At the r2SCAN+rVV10 level, Si₂Se (space group Cmcm, no. 63) shows a bulk modulus of 40 GPa.
At the r2SCAN+rVV10 level, rubidium tin chloride (Rb₂SnCl₆) (space group Fm3̄m, no. 225) shows a bulk modulus of 18 GPa.
At the r2SCAN+rVV10 level, In5P3S3 (space group Pmm2) shows a bulk modulus of 43 GPa.
According to r2SCAN+rVV10, lithium scandium selenide (LiScSe₂) (space group Fd3̄m, no. 227) has a bulk modulus of 53 GPa.
According to r2SCAN+U, Mn₅Ti(PO₄)₆ (space group P1, no. 1) has a bulk modulus of 131 GPa.
According to r2SCAN+U, cesium chromium fluoride (CsCrF₄) (space group P6̄2m, no. 189) has a bulk modulus of 36 GPa.
At the DFT-r2SCAN level, barium strontium fluoride (BaSrF₄) (space group I4₁/amd, no. 141) shows a bulk modulus of 67 GPa.
At the r2SCAN+rVV10 level, indium aluminum antimonide (In₃AlSb₄) (space group P4̄3m, no. 215) shows a bulk modulus of 19 GPa.
At the r2SCAN+rVV10 level, LiIn₃As₂S₂ (space group P4̄m2, no. 115) shows a bulk modulus of 49 GPa.
According to DFT-r2SCAN, Ba2RhGe (space group R3m) has a bulk modulus of 19 GPa.
At the DFT-r2SCAN level, the Mn-Pd-Cu compound MnPd₃Cu₄ (space group Immm, no. 71) shows a bulk modulus of 161 GPa.
According to DFT-r2SCAN, GeAs (space group R3m, no. 160) has a bulk modulus of 27 GPa.
According to DFT-r2SCAN, Ba3SrI8 (space group I4/mmm) has a bulk modulus of 22 GPa.
According to DFT-r2SCAN, chalcopyrite AgGaSe₂ has a bulk modulus of 57 GPa. Experiment gives AgGaSe2 (I-42d) a bulk modulus of 54.8 GPa (chalcopyrite).
At the DFT-r2SCAN level, pseudowollastonite-type SrSiO₃ shows a bulk modulus of 80 GPa. When SrSiO3 (Pm-3m) is measured, the bulk modulus is 211 GPa (diamond-anvil cell P-V data).
At the DFT-r2SCAN level, cerium ruthenium antimonide (CeRu₄Sb₁₂) (space group Im3̄, no. 204) shows a bulk modulus of 103 GPa. Measurements on it find a bulk modulus of 96.6 GPa (filled skutterudite, single crystal, 4.2 K, ultrasonic phase comparison).
At the DFT-r2SCAN level, the Ti-Ga compound Ti₅Ga₃ (space group P6₃/mcm, no. 193) (nonmagnetic calculation) shows a bulk modulus of 127 GPa.
According to r2SCAN+U, hafnium vanadium oxide (HfV₂O₆) (space group Pbcn, no. 60) has a bulk modulus of 185 GPa.
At the DFT-r2SCAN level, magnesium tin oxide (MgSnO₃) (space group Pm3̄m, no. 221) shows a bulk modulus of 177 GPa.
According to r2SCAN+U, Cu₉(PO₄)₈ (space group P1̄, no. 2) has a bulk modulus of 53 GPa.
At the DFT-r2SCAN level, the Hf-Ni-Al compound HfNiAl (space group P6̄2m, no. 189) shows a bulk modulus of 158 GPa.
According to r2SCAN+rVV10, fluorite CaF₂ has a bulk modulus of 93 GPa. Experiment gives it a bulk modulus of 83 GPa (fluorite).
At the DFT-r2SCAN level, gadolinium cobalt germanide (Gd₃Co₂Ge₄) (space group C2/m, no. 12) shows a bulk modulus of 94 GPa.
At the DFT-r2SCAN level, the Fe-Ir compound Fe₃Ir₁₃ (space group Im3̄m, no. 229) shows a bulk modulus of 321 GPa.